DFT results

[G0W0 from r2SCAN] delafossite AgScO2 [R-3m], gap: G0W0, wavelength: 193, thickness: 500: theoretical G0W0 band gap used for the scissor correction of the spectrum = 3.74 eV [measured: optical gap 3.8 eV (powder, diffuse reflectance)]
[G0W0 from r2SCAN] TaSiO4 [C2/m]: theoretical G0W0 band gap used for the scissor correction of the spectrum = 1.49 eV, theoretical Eg^QP (G₀W₀) = 1.49 eV
[G0W0 from r2SCAN] Zn2Ti3O8 [P-1], gap: G0W0, wavelength: 589, thickness: 500: theoretical G0W0 band gap used for the scissor correction of the spectrum = 5.05 eV
[G0W0 from r2SCAN] Sn23O44 [P2/m], gap: G0W0, wavelength: 589, thickness: 500: theoretical G0W0 band gap used for the scissor correction of the spectrum = 1.98 eV, theoretical Eg^QP (G₀W₀) = 1.98 eV
[G0W0 from r2SCAN] Mg6NbO8 [Pmma], gap: G0W0, wavelength: 589, thickness: 500: theoretical G0W0 band gap used for the scissor correction of the spectrum = 2.53 eV, theoretical Eg^QP (G₀W₀) = 2.53 eV
[G0W0 from r2SCAN] HgSO4 [Cmcm]: theoretical G0W0 band gap used for the scissor correction of the spectrum = 3.97 eV, theoretical Eg^QP (G₀W₀) = 3.97 eV [measured: HgSO4 (Pmn21): band gap 4.13 eV (298 K, UV-Vis-NIR transmittance)]
[G0W0 from r2SCAN] aluminum antimonate [Cmm2], gap: G0W0, wavelength: 589, thickness: 500: theoretical G0W0 band gap used for the scissor correction of the spectrum = 2.34 eV, theoretical Eg^QP (G₀W₀) = 2.34 eV
[G0W0 from r2SCAN] Zr8O15 [P1]: theoretical G0W0 band gap used for the scissor correction of the spectrum = 2.39 eV, theoretical Eg^QP (G₀W₀) = 2.39 eV
[G0W0 from r2SCAN] LiGaAs4 [P2_1/c], gap: G0W0, wavelength: 589, thickness: 30: theoretical G0W0 band gap used for the scissor correction of the spectrum = 1.61 eV, theoretical Eg^QP (G₀W₀) = 1.61 eV
[G0W0 from r2SCAN] LiLuMg18Se16S4 [P3m1], gap: G0W0, wavelength: 490, thickness: 500: theoretical G0W0 band gap used for the scissor correction of the spectrum = 1.67 eV
[G0W0 from r2SCAN] LiCa3Mg5P5S [P3m1], gap: G0W0, wavelength: 589, thickness: 500: theoretical G0W0 band gap used for the scissor correction of the spectrum = 1.62 eV, theoretical Eg^QP (G₀W₀) = 1.62 eV